Calculated properties

## CaMgN₄Si₂ in I4̄, tetragonal
SevenNet-0 (machine-learned potential) results
volume: 11.6 Å³ per atom

## As₂KMg₃PZn in Pmm2, orthorhombic
SCAN0 results
calculated band gap: 2.60 eV

## Mo3S2SeTe3 in Cm, at 4 GPa
PET-OMAD-S+D3(BJ) (machine-learned potential) results
remark: without LO-TO splitting
highest zone-center phonon: 418 cm⁻¹

## cubic CaZrO3 in Pm-3m
HISS results
volume: 13.7 Å³ per atom
lab value: volume = 12.99 Å³/atom (diffraction)

## CaZnGa2Al in I-4m2
HSE06 results
calculated band gap: 0.00 eV

## Al3InPAsSb2 in Amm2
PET-OMAD-S (machine-learned potential) results
remark: without LO-TO splitting
highest zone-center phonon: 380 cm⁻¹

## Cu₂InO₂ScTe₂ in P4mm, tetragonal, at 5 GPa
r2SCAN results
calculated band gap: 0.00 eV

## antiperovskite BiMg₃N
PET-OMat-S+D3(BJ) (machine-learned potential) results
lowest optical phonon at the zone centre (negative if imaginary): 148.8 cm⁻¹
mean lattice thermal conductivity at 300 K: 6.066 W/(m K)
mean lattice thermal conductivity at 300 K with a single isotope of each element: 6.187 W/(m K)

## cotunnite HfO₂, +2.4% biaxial strain in the (001) plane, other dimensions held
PET-MAD-S 1.6 (machine-learned potential) results
energy relative to the unstrained cell: 19.97 meV/atom
mean in-plane stress, positive in tension: 12.67 GPa

## Au₂CaSSiTe₃ in Cm, monoclinic
HSE06 results
formation energy: -0.54 eV per atom

## SrCa2PbTe4 in P2/m
AM05 results
volume: 33.6 Å³ per atom

## Ba2SrMg6N6 in P-31m
PBEsol results
mean electronic relative permittivity: 6.824
mean lattice thermal conductivity at 300 K: 4.026 W/(m K)
lattice thermal conductivity across the c axis at 300 K: 4.690 W/(m K)
lattice thermal conductivity along the c axis at 300 K: 2.697 W/(m K)
mean lattice thermal conductivity at 300 K with a single isotope of each element: 4.065 W/(m K)
long-wavelength refractive index (mean over directions): 2.612